First-principles data

| compound | symmetry | case | theory | remark | result | experimental value |
|---|---|---|---|---|---|---|
| bcc Ni | - | - | DFT-PBE | - | density of states within about 0.2 eV of the Fermi level 1.635 states/eV per atom; mean Fermi velocity 2.697 10⁵ m/s; spin polarisation near the Fermi level -68.58 %; largest spin moment on one atom 0.613 μB | Ni (Fm-3m): ordered moment = 0.62 μB (for Ni, neutron scattering) |
| Ge5Sn3 | P3m1 | - | DFT-PBE | - | density of states within about 0.2 eV of the Fermi level 0.065 states/eV per atom | - |
| Ge2TiZrO6 | P4/mmm | - | DFT (r2SCAN) | - | density 4.986 g/cm³; mean distance to the nearest neighbour 2.123 Å; lattice constant a 5.617 Å; lattice constant c 4.015 Å; mean distance from the Ge site to its 12 nearest neighbours 2.819 Å | - |
| Sc2PbS4 | Pnma | -1.2% biaxial strain in the (001) plane | PBE0 | - | calculated band gap 3.2 eV | - |
| CaCdF4 | P4/mmm | +1.6% biaxial strain in the (100) plane, other dimensions held | DFT (LDA) | doubtful; without LO-TO splitting | highest zone-center phonon 389 cm-1 | - |
| Mn2SeTe | Cm | +2% biaxial strain in the (010) plane, other dimensions held | PET-OMat-S (machine-learned potential) | doubtful | energy relative to the unstrained cell 6.110 meV/atom; mean in-plane stress, positive in tension 1.550 GPa | - |
| B1 MgSe | - | - | DFT-PBEsol | - | volume 20 Å³/atom | - |
| FeLa2BiO6 | R-3 | - | DFT-PBEsol | - | volume 14 Å³/atom | - |
| PtIr2NiSi4 | Pm | - | DFT-PBE | - | mean distance from the Ir site to its 10 nearest neighbours 2.625 Å | - |
| Na4H3F | P4/mmm | +2.25% shear strain between [110] and [001] | DFT (r2SCAN) | - | energy relative to the unstrained cell 0.477 meV/atom; shear stress 0.547 GPa | - |
| MgZn2S3 | P3m1 | - | DFT-PBEsol | - | lattice constant a 3.850 Å; lattice constant c 9.479 Å; density 3.428 g/cm³; mean distance to the nearest neighbour 2.337 Å | - |
| La2PtAuAl6 | Cm | at 1 GPa | DFT-PBEsol | - | volume 20 Å³/atom | - |
| Zn2STe | P-4m2 | -2% biaxial strain in the (001) plane | GW (G₀W₀@PBE) | - | calculated band gap 1.5 eV | unstrained ZnS0.5Te0.5 (alloy): band gap = 2.36 eV |
| Fe2Ni2N | P4/mmm | -2.4% biaxial strain in the (001) plane | MACE-MPA-0 (machine-learned potential) | - | energy relative to the unstrained cell 9.201 meV/atom; mean in-plane stress, positive in tension -6.425 GPa | - |
| Ga2PAs | P-4m2 | +0.75% shear strain between [110] and [001] | DFT (LDA) | - | energy relative to the unstrained cell 0.229 meV/atom; shear stress 0.463 GPa | - |
| GaS | - | 2D form | CHGNet 0.3.0+D3(BJ) (machine-learned potential) | - | lowest optical phonon at the zone centre (negative if imaginary) 38.88 cm⁻¹ | - |
| CaZrO3 | P3m1 | -1% biaxial strain in the (0001) plane | DFT (LDA) | without LO-TO splitting | highest zone-center phonon 628 cm-1 | - |
| SrPbHf2O6 | P4/mmm | - | DFT-PBEsol | - | formation energy -2.9 eV/atom | - |
| AgCu3O2 | R-3m | - | AM05 | - | elastic constant C13 88.89 GPa; elastic constant C33 130.8 GPa; elastic constant C44 2.73 GPa; Poisson's ratio (Hill average) 0.457; longitudinal speed of sound in a polycrystal 3.958 km/s; transverse speed of sound in a polycrystal 1.118 km/s | - |
| AgAuNi4Sn4 | Pm | -1.2% uniaxial strain along [010] | DFT (LDA) | - | volume 16 Å³/atom | - |
| In2GaAlSb4 | P-4m2 | - | SCAN | doubtful: the gap is so narrow that the bands may be crossed or inverted | calculated band gap 0.0 eV | - |
| PbSi5C6 | P3m1 | - | DFT-PBE | - | density of states within about 0.4 eV of the Fermi level 0.044 states/eV per atom | - |
| YGa2AlP4 | Pm | - | MACE-MPA-0 (machine-learned potential) | - | formation energy -0.6 eV/atom | - |
| SiGe | P-6m2 | -0.5% biaxial strain in the (10-10) plane | PET-OMat-S (machine-learned potential) | - | lowest optical phonon at the zone centre (negative if imaginary) 73.97 cm⁻¹ | - |